AuCu3-type ThSn3: calculated and measured properties

### Volume
| source | value | notes |
|---|---|---|
| PBEsol | 25.74 Å³/atom | calculated |
| SevenNet-0 (machine-learned potential) | 26.96 Å³/atom | calculated |
| r²SCAN | 26.69 Å³/atom | calculated |
| r2SCAN+rVV10 | 26.3 Å³/atom | calculated |
| optB86b-vdW | 26.43 Å³/atom | calculated |
| PET-MAD-S 1.6 (machine-learned potential) | 26.1 Å³/atom | calculated |
| PBE | 26.99 Å³/atom | calculated |
| PET-OMat-S (machine-learned potential) | 27.05 Å³/atom | calculated |
| rSCAN | 26.65 Å³/atom | calculated |
| r2SCAN+SOC | 26.71 Å³/atom | calculated |
| experiment | 26.31 Å³/atom | diffraction |

### Density
| source | value | notes |
|---|---|---|
| PBEsol | 9.48 g/cm³ | calculated |
| r²SCAN | 9.15 g/cm³ | calculated |
| PBE | 9.05 g/cm³ | calculated |
| r2SCAN+rVV10 | 9.28 g/cm³ | calculated |
| experiment | 9.3 g/cm³ | L12, 298 K, X-ray powder diffraction |

### Superconducting temperature
| source | value | notes |
|---|---|---|
| anisotropic Eliashberg theory in PBEsol | 1.6 K | calculated |
| isotropic Eliashberg theory in r2SCAN | 2.9 K | calculated |
| anisotropic Eliashberg theory in r2SCAN | 3.1 K | calculated |
| isotropic Eliashberg theory in PBEsol | 1.5 K | calculated |
| experiment | 3.33 K | L1_2 |

### Band gap
| source | value | notes |
|---|---|---|
| LDA (VWN) | 0.00 eV | calculated |
| r2SCAN+rVV10 | 0.00 eV | calculated |
| AM05+SOC | 0.00 eV | calculated |
| PBEsol | 0.00 eV | calculated |
| PBE | 0.00 eV | calculated |
| r2SCAN+SOC | 0.00 eV | calculated |
| r²SCAN | 0.00 eV | calculated |
| LDA | 0.00 eV | calculated |
| optB86b-vdW | 0.00 eV | calculated |
| SCAN | 0.00 eV | calculated |
| rSCAN | 0.00 eV | calculated |
| experiment | 0 eV | L1_2, a metal, no gap |

### Lattice constant a
| source | value | notes |
|---|---|---|
| r²SCAN | 4.743 Å | calculated |
| experiment | 4.718 Å | L12, 298 K, X-ray powder diffraction |